Computed values

At the vdW-DF level, a two-dimensional structure of MnBi2Te4 shows a largest on-site spin moment of 4.427 μB.
According to DFT-HSE06, Si4C3Ge (space group P63mc) (-1.5% uniaxial strain along [0001]) has a computed bandgap energy of 0.5 eV.
According to DFT-PBEsol, CaTi2S4 (space group P2/m) has an electronic DOS in a window of about ±0.2 eV centered on the Fermi energy of 0.613 states/eV per atom.
At the PBEsol+D3 level, CaCd2As2 (space group P-3m1) (biaxially strained by -1.5% in the (0001) plane, cell otherwise fixed) shows a reciprocal of the direction-averaged inverse hole effective mass of 0.102 m_0, a strain energy per atom of 5.243 meV/atom and an average in-plane normal stress (+ tensile, − compressive) of -2.576 GPa.
According to DFT-PBEsol, orthorhombic PtSi (space group Pnma) (+2% uniaxial strain along [100], other dimensions held) has an electronic DOS in a window of about ±0.2 eV centered on the Fermi energy of 0.241 states/eV per atom, a strain energy per atom of 5.301 meV/atom and a uniaxial stress (+ tensile, − compressive) of 5.447 GPa.
At the rev-vdW-DF2 level, FeB-type HfSi ([100] axis strained uniaxially by +1%) shows an electronic DOS in a window of about ±0.2 eV centered on the Fermi energy of 0.215 states/eV per atom, a strain energy per atom of 0.913 meV/atom and a uniaxial stress (+ tensile, − compressive) of 1.754 GPa.
At the SevenNet-l3i5 (machine-learned potential) level, Pd2AuHg (space group Fm-3m) shows a lowest ω_opt(Γ) (< 0 if imaginary) of 92.27 1/cm.
At the DFT-PBEsol level, kesterite-type Cu2ZnGeSe4 shows a lattice parameter along the a axis of 5.572 Å, a unit-cell parameter c of 11.08 Å, a density of 5.611 g/cc, an average nearest-neighbour interatomic distance of 2.392 Å, a shortest Se–neighbor distance in the first coordination shell of 2.376 Å and a distance from selenium to the furthest atom in its first coordination sphere of 2.438 Å. Experimentally, it has a = 5.61 Å (X-ray diffraction). Experimentally, Cu2ZnGeSe4 (tetragonal) has a density of 5.5 g/cm³.
According to DFT-PBE, CuAu-ordered InGaSb2 (space group P-4m2) (-4.5% biaxial strain parallel to (110)) has a strain energy per atom of 29.52 meV/atom and an average in-plane normal stress (+ tensile, − compressive) of -3.337 GPa.
At the GW (G0W0 from PBE) level, Al4AsP3 (space group P-43m) (+0.75% biaxial strain parallel to (111)) shows a computed bandgap energy of 1.9 eV.
At the DFT-PBEsol level, Fe4PtNi5 (space group P2/m) (-3% biaxial strain parallel to (100)) shows a net spin moment of 1.4 μ_B/atom.
At the DFT-PBE level, TiTaAlC (space group P-6m2) shows a cell volume per atom of 14 Å3/atom.
According to DFT (LDA), a two-dimensional structure of In3GaTe2Se2 (in-plane uniaxial ε = +2%, ⊥ shortest lattice translation) (remark: doubtful) has an electron affinity χ of 4.6 eV.
According to DFT-r2SCAN, SrScCu10 (space group P6/mmm) (at 8 GPa) has an electronic DOS in a window of about ±0.4 eV centered on the Fermi energy of 0.447 states/eV per atom.
According to MACE-MPA-0 (machine-learned potential), TiP-type HfP (space group P63/mmc) (remark: without LO-TO splitting) has a highest-frequency Γ mode without LO–TO splitting of 353 1/cm.
At the DFT-PBEsol level, Hg4SeTe2S (space group Aem2) shows a density of 7.894 g/cc, an average nearest-neighbour interatomic distance of 2.648 Å, a lattice parameter along the a axis of 8.875 Å, a unit-cell parameter b of 8.851 Å and a unit-cell parameter c of 12.52 Å.
According to PBEsol0, Ba2LaNbO6 (space group C2/m) has a computed bandgap energy of 5.3 eV.
According to DFT (LDA), TlGaS2 (space group I4/mcm) has a m_e* of 0.30 m_0.
According to DFT-r2SCAN, BaCaMg4P4 (space group P2/m) (+3% biaxial strain in the (100) plane) has a m_e* of 0.38 m_0.
At the GLLB-SC level, Ga3AlP4 (space group Pmm2) (+2.25% shear strain between [100] and [010]) shows a computed bandgap energy of 2.4 eV.
At the SevenNet-l3i5 (machine-learned potential) level, CsCl-type CaHg shows a cell volume per atom of 28 Å3/atom.
At the PBE+SOC level, CaAgGaSb2 (space group P3m1) (+1% biaxial strain in the (10-10) plane) shows a computed bandgap energy of 0.0 eV.
At the TPSS level, Ta2NbVO10 (space group Pm) (remark: doubtful: it includes the strain energy of another functional's geometry) shows a formation energy of -2.6 eV per atom.
At the DFT-PBE level, BaHfNCl (space group R3m) shows a cell volume per atom of 20 Å3/atom.
At the MACE-MPA-0 (machine-learned potential) level, InPS4 (space group I-4) ([100] axis strained uniaxially by +3%) shows a strain energy per atom of 1.466 meV/atom and a uniaxial stress (+ tensile, − compressive) of 0.606 GPa.
According to SevenNet-0 (machine-learned potential), Co3Fe (space group P-6m2) has a cell volume per atom of 10 Å3/atom.
At the HSE06@PBE level, a two-dimensional structure of HfPtSSe3 shows a computed bandgap energy of 1.2 eV.
At the DFT-PBE level, Ca2ZrTiO6 (space group Fm-3m) shows a cell volume per atom of 13 Å3/atom.
At the WC level, a two-dimensional structure of PbHgBr4 shows an ionization potential of 6.8 eV.
According to WC, Ta4InTe4Se4 (space group F-43m) (remark: doubtful: the average over energy may be far from the value at the Fermi level itself, and can even change the other way) has an electronic DOS in a window of about ±0.4 eV centered on the Fermi energy of 0.604 states/eV per atom.
According to r2SCAN+rVV10, beta-FeSe (space group P4/nmm) (remark: doubtful: the cells may be in different spin or electronic states, so their differences needn't come from the stated change) has a B_0 of 44 GPa. In the lab, FeSe (P4/nmm) shows a bulk modulus of 30 GPa (tetragonal, high-pressure X-ray diffraction).
At the AM05 level, Ir2PtNiSi4 (space group Pm) (-3% biaxial strain parallel to (100)) shows a computed bandgap energy of 0.0 eV.